Computed values

Compound  Symmetry  System  Functional  Remark  top zone-centre optical mode [cm-1]  measured
MAX-phase Zr$_2$InN  -  -  HSE12  without LO-TO splitting  533  -
trigonal IrSF  #156  -  rVV10  without LO-TO splitting  444  -
tetragonal MnInAl$_2$  #139  -  DFT-r2SCAN  doubtful; without LO-TO splitting  270  -
tetragonal MoNi$_2$Al  #123  -  MACE-MPA-0 (machine-learned potential)  without LO-TO splitting  286  -
rhombohedral TiSnPtS$_6$  #146  external pressure of 8 GPa  r2SCAN+D3(BJ)  without LO-TO splitting  360  -
monoclinic Ag$_2$CdSnTe$_3$Se  #8  -  PET-MAD-S 1.6 (machine-learned potential)  without LO-TO splitting  199  -
trigonal Fe$_3$Al$_2$Sn  #164  -  PET-OMat-S (machine-learned potential)  without LO-TO splitting  311  -
WCo4Al3  I4/mmm  on the lattice of WRu4Al3  DFT-PBEsol  without LO-TO splitting  307  -
rhombohedral PbGe$_2$Si$_7$  #160  -  DFT-PBEsol  without LO-TO splitting  476  -
LaAuZnSb2  P3m1  -  DFT-HSE06  without LO-TO splitting  178  -
trigonal W$_3$S$_2$Se$_4$  #156  at the lattice parameters of Pt$_3$S$_2$Se$_4$  r2SCAN+rVV10  without LO-TO splitting  311  -
tetragonal Mn$_2$AlGe  #107  ε = +2% along [110], all other strain components zero  SevenNet-l3i5 (machine-learned potential)  without LO-TO splitting  397  -
CaO  P63/mmc  -  DFT-r2SCAN  without LO-TO splitting  535  CaO (Fm-3m): highest zone-centre phonon 311 cm⁻¹
tetragonal Ni$_2$Al  #140  external pressure of 8 GPa  DFT-PBEsol  without LO-TO splitting  580  -
rhombohedral CsCu$_2$BiCl$_6$  #148  -  r2SCAN+D4  without LO-TO splitting  273  -
tetragonal MgTi$_2$Rh  #99  external pressure of 6 GPa  HISS  without LO-TO splitting  354  -